First-principles data

Within r²SCAN, Li5GaS4 [P21/m, #11] (remark: without LO-TO splitting) is found to have a highest zone-center phonon of 445 cm⁻¹.
Electrons in AgGe2BO6 [C2/c] was studied in r2SCAN + spin-orbit coupling, where its highest power factor over relaxation time (300 K) equals 2.6 ×10¹⁰ W/(m K² s), its highest power factor over relaxation time (600 K) equals 7.3 ×10¹⁰ W/(m K² s) and its highest power factor over relaxation time (900 K) equals 13 ×10¹⁰ W/(m K² s).
Within r²SCAN, BaSr3O4 [Cmmm] is found to have a highest mode slope of 5.8 cm-1/GPa, a highest mode Gruneisen parameter of 1.16, a least Gruneisen parameter of modes from 50 cm-1 of 0.3 and a bulk modulus of 88 GPa.
Within r2SCAN+rVV10, C12H12Ag2CoN8 [P-421c, #114] is found to have a mean phonon frequency (Ag) of 117 cm-1, a mean phonon frequency (Co) of 236 cm-1, a mean phonon frequency (C) of 854 cm-1, a mean phonon frequency (N) of 731 cm-1 and a mean phonon frequency (H) of 1638 cm-1.
Within r2SCAN + spin-orbit coupling, electrons in DyCuSn [P63mc] (remark: The undoped crystal's own electrons and holes change the coefficient by 10 μV/K or more up to 10²¹ per cm³ at 300 K, up to 10²¹ at 600 K and up to 10²¹ at 900 K, and the second set's often at heavier doping and lower temperature too. Those values hang on the overlap, and on giving electrons and holes the same relaxation time. r2SCAN can close a real gap. In the DFT code and without spin-orbit coupling, HSE06 gives these bands no gap) is found to have a Seebeck coefficient at 600 K (doping 1e+18 per cm³) of -24 μV/K, a Seebeck coefficient at 600 K (doping 1e+19 per cm³) of -24 μV/K, a Seebeck coefficient at 600 K (doping 1e+20 per cm³) of -25 μV/K and a Seebeck coefficient at 600 K (doping 1e+21 per cm³) of -27 μV/K.
Within r2SCAN + spin-orbit coupling, electrons in BaTeO4 [P21/c, #14] is found to have a Seebeck coefficient at 600 K (doping 1e+18 per cm³) of -517 μV/K, a Seebeck coefficient at 600 K (doping 1e+19 per cm³) of -321 μV/K, a Seebeck coefficient at 600 K (doping 1e+20 per cm³) of -142 μV/K and a Seebeck coefficient at 600 K (doping 1e+21 per cm³) of -37 μV/K.
Cs3AlGe2O7 [C2/c] was studied in r²SCAN, where its electronic permittivity equals 2.71, its ionic permittivity equals 4.64, its refractive index equals 1.65, its birefringence equals 0.024, its reflectance below the gap equals 0.060 and its electronic polarisability equals 22.3 Å³ per formula unit.
beta-GaAlO3 was studied in r²SCAN, where its strongest Raman line equals 801 cm-1, its strongest Raman line percent of area equals 41, its strongest Raman line efficiency equals 54 ×10⁻⁹ per cm per sr, its total Raman efficiency equals 130 ×10⁻⁹ per cm per sr and its mean electronic permittivity equals 3.34.
Within HSE06 + spin-orbit coupling, holes in BaNb2V2O11 [R-3m, #166] is found to have a Seebeck coefficient at 900 K (doping 1e+18 per cm³) of 794 μV/K, a Seebeck coefficient at 900 K (doping 1e+19 per cm³) of 596 μV/K, a Seebeck coefficient at 900 K (doping 1e+20 per cm³) of 399 μV/K and a Seebeck coefficient at 900 K (doping 1e+21 per cm³) of 215 μV/K.
YVO3 [P63cm, #185] (at a temperature of 600 K) was studied in r2SCAN+U, where its lattice thermal conductivity (a) equals 5.0 W/(m K), its lattice thermal conductivity (b) equals 5.0 W/(m K) and its lattice thermal conductivity (c) equals 6.2 W/(m K).
Ca2MgMoO6 [P21/c, #14] (at a temperature of 600 K) was studied in r²SCAN, where its lattice thermal conductivity within one 100 nm grain (a) equals 2.4 W/(m K), its lattice thermal conductivity within one 100 nm grain (b) equals 2.3 W/(m K) and its lattice thermal conductivity within one 100 nm grain (c) equals 2.5 W/(m K).
Within r2SCAN+rVV10 and r2SCAN, HgBeTe2 [Pmc21] is found to have an elastic constant (C11) of 78.2 GPa, an elastic constant (C12) of 36.8 GPa, an elastic constant (C13) of 26.0 GPa, an elastic constant (C22) of 87.3 GPa, an elastic constant (C23) of 31.5 GPa and an elastic constant (C33) of 106 GPa.
Holes in PdAu2F6 [P-1, #2] was studied in r2SCAN + spin-orbit coupling (remark: The undoped crystal's own electrons and holes change the coefficient by 10 μV/K or more up to 10²⁰ per cm³ at 600 K and up to 10²¹ at 900 K, and the second set's often at heavier doping and lower temperature too. Those values, of which some even have their sign reversed, hang on the gap, and on giving electrons and holes the same relaxation time. r2SCAN usually makes a gap too narrow. HSE06 gives these bands a gap of 1.90 eV; The holes are so heavy that they may hop rather than move in bands, which the calculation assumes), where its Seebeck coefficient at 900 K (doping 1e+18 per cm³) equals -320 μV/K, its Seebeck coefficient at 900 K (doping 1e+19 per cm³) equals -314 μV/K, its Seebeck coefficient at 900 K (doping 1e+20 per cm³) equals -199 μV/K and its Seebeck coefficient at 900 K (doping 1e+21 per cm³) equals 190 μV/K.
Within r²SCAN, BaAg(CO3)2 [C2/c, #15] (remark: may be too low, without LO-TO splitting) is found to have a highest phonon frequency of 1557 cm-1.
Within r2SCAN+rVV10, La2GeI2 [R-3m] is found to have a volume of 37.5 Å³ per atom. In the lab, La2GeI2 (R-3m) shows a volume of 37.51 Å³/atom (diffraction).
PS3F [Pc, #7] was studied in r2SCAN+rVV10 (remark: without LO-TO splitting), where its highest zone-center phonon equals 860 cm⁻¹.
Holes in Ge(PO4)F [Pnma, #62] was studied in HSE06 + spin-orbit coupling, where its highest power factor over relaxation time (300 K) equals 17 ×10¹⁰ W/(m K² s), its highest power factor over relaxation time (600 K) equals 25 ×10¹⁰ W/(m K² s) and its highest power factor over relaxation time (900 K) equals 27 ×10¹⁰ W/(m K² s).
Sr4Bi2O [P21/m, #11] was studied in r2SCAN + spin-orbit coupling (remark: The undoped crystal's own electrons and holes change the coefficient by 10 μV/K or more up to 10¹⁹ per cm³ at 600 K and up to 10²⁰ at 900 K, and the second set's often at heavier doping and lower temperature too. Those values, of which some even have their sign reversed, hang on the gap, and on giving electrons and holes the same relaxation time. r2SCAN usually makes a gap too narrow. HSE06 gives these bands a gap of 0.14 eV), where its undoped conductivity over relaxation time (third, 300 K) equals 0.014 ×10¹⁸ per Ω m s, its undoped conductivity over relaxation time (third, 600 K) equals 0.24 ×10¹⁸ per Ω m s and its undoped conductivity over relaxation time (third, 900 K) equals 0.72 ×10¹⁸ per Ω m s.
Within r²SCAN, LaCuO3 [Pbcm, #57] (at a temperature of 300 K) is found to have a frequency below which heat is carried (50%) of 56 cm-1 and a frequency below which heat is carried (90%) of 146 cm-1.
Within r2SCAN+rVV10, Ca6Se5S [C2/m, #12] (at a temperature of 300 K) is found to have a median free path (heat carriers) of 51 nm, a median speed (heat carriers) of 2.6 km/s and a median lifetime (heat carriers) of 19 ps.
Within r²SCAN, SrS2 [I4/mcm, #140] is found to have a highest phonon frequency of 485 cm-1, a mean phonon frequency of 188 cm-1, a Debye temperature of the mean phonon frequency of 360 K, a widest phonon gap of 220 cm-1, a zero point energy of 34.9 meV/atom and an isochoric specific heat at 298 K of 0.453 J/(g K).
Within r²SCAN, La3Ni4Ga2 [C2/m, #12] is found to have a phonon-limited resistivity at 300 K of 99.0 μΩ cm.
BaRhSbO6 [P312, #149] was studied in r²SCAN, where its highest phonon frequency equals 679 cm-1, its highest longitudinal phonon frequency at gamma equals 663 cm-1, its mean phonon frequency equals 351 cm-1, its Debye temperature of the mean phonon frequency equals 674 K, its widest phonon gap equals 71 cm-1 and its zero point energy equals 65.4 meV/atom.
Within HSE06 + spin-orbit coupling, electrons in K2PbP4O12 [I-4] is found to have a Seebeck coefficient at 300 K (doping 1e+18 per cm³) of -602 μV/K, a Seebeck coefficient at 300 K (doping 1e+19 per cm³) of -404 μV/K, a Seebeck coefficient at 300 K (doping 1e+20 per cm³) of -212 μV/K and a Seebeck coefficient at 300 K (doping 1e+21 per cm³) of -58 μV/K.